Computed values

Gd0.75Y0.25NbO4 [No. 15], chemically disordered alloy by r²SCAN => volume 13 Å³ per atom
Cu2Cd0.2Zn0.8GeTe4 [I-42m], random alloy by r²SCAN+rVV10 => volume 27 Å³ per atom
Ti5Ge2.25Ga0.75 [No. 193], chemically disordered alloy by r²SCAN => volume 16 Å³ per atom
alpha-vanadyl sulfate by r²SCAN+U+rVV10 => volume 11 Å³ per atom [observed: volume = 11.48 Å³/atom (diffraction)]
zinc blende beryllium sulfide by r²SCAN => volume 14 Å³ per atom
Mo0.25Rh0.75O2 [No. 136], chemically disordered alloy by r²SCAN+U => volume 11 Å³ per atom
Cr5Se8 [C2/m] by r²SCAN => volume 20 Å³ per atom
Fe2InO4 [C2/m] by r²SCAN+U => volume 12 Å³ per atom
Ag2ZnSnS4 (silver zinc tin sulfide) [No. 121] by r²SCAN => volume 23 Å³ per atom
S3ScTl3 [No. 11] by r²SCAN+rVV10 => volume 26 Å³ per atom
La3Ir0.25Sb0.75O7 [No. 63], chemically disordered alloy by r²SCAN => volume 15 Å³ per atom
Ca0.631Sr0.369O [No. 225], chemically disordered alloy by r²SCAN => volume 15 Å³ per atom
Ag2MnO8SrV2 [No. 15] by r²SCAN+U => volume 13 Å³ per atom [observed: volume = 13.45 Å³/atom (diffraction)]
Ba2CuF6 [No. 139] by r²SCAN => volume 15 Å³ per atom [observed: Ba2CuF6 (Cmce): volume = 15.09 Å³/atom (diffraction)]
GeS5Sc6 [No. 12] by r²SCAN => volume 18 Å³ per atom
CdTe0.486Se0.514 [F-43m], random alloy by r²SCAN+rVV10 => volume 31 Å³ per atom
HfS3 (hafnium trisulfide) [No. 11] by r²SCAN+rVV10 => volume 20 Å³ per atom
InGaAs2 [I-42d] by r²SCAN+rVV10 => volume 25 Å³ per atom
Ba6CuRh2 [No. 12] by r²SCAN+rVV10 => volume 43 Å³ per atom
Ba20Ga5Ir7O44 [No. 6] by r²SCAN => volume 16 Å³ per atom
Li3O31Ta12 [No. 6] by r²SCAN => volume 13 Å³ per atom
Bi1.889Au0.111Se3 [No. 166], chemically disordered alloy by r²SCAN+rVV10 (remark: The cell didn't keep the structure that is given, since its atoms moved up to 1.3 Å from their sites, so its values are those of a distorted form; Its Au was calculated without spin, though such an ion may have a moment. In our three tests the state with spin was the lower, so these values may be a wrong state's) => volume 29 Å³ per atom
ScS0.5As0.5 [No. 225], chemically disordered alloy by r²SCAN => volume 19 Å³ per atom
S3SeSnZr [No. 31] by r²SCAN+rVV10 => volume 24 Å³ per atom